Simulation summary

Q: What does DFT-PBEsol give for Ti2Cu2InGa [P-6m2] (on the lattice of Ti2Pd2InGa)?
A: The resistivity at 300 K is 44.4 μΩ cm.

Q: What does DFT-r2SCAN give for Ni₂CuIn [P4/mmm, No. 123]?
A: The resistivity at 300 K is 7.7 μΩ cm.

Task: estimate the DFT-r2SCAN result for HfIrSn [F4̄3m, No. 216].
Answer: resistivity at 300 K 62.1 μΩ cm

Q: What does DFT-r2SCAN give for V₄AuSiC₂ [P6̄m2, No. 187]?
A: The resistivity at 300 K is 40.2 μΩ cm.

Q: What does DFT-PBEsol give for YNi₄Si [Cmmm, No. 65]?
A: The resistivity at 300 K is 14.5 μΩ cm.

Q: What does DFT-PBEsol give for TaAu₃ [P4/mmm, No. 123]?
A: The resistivity at 300 K is 10.7 μΩ cm.

Q: What does DFT-PBEsol give for NiCu2Zn3 [P4/mmm]?
A: The resistivity at 300 K is 5.1 μΩ cm.

Q: What does DFT-PBEsol give for YPd2Sn [Fm-3m] (at 5 GPa)?
A: The resistivity at 300 K is 73.9 μΩ cm.
Experiment gives YPd2Sn (Fm-3m) at ambient pressure a resistivity of 70.45 μΩ cm (polycrystal, 300 K, ac van der Pauw four-probe).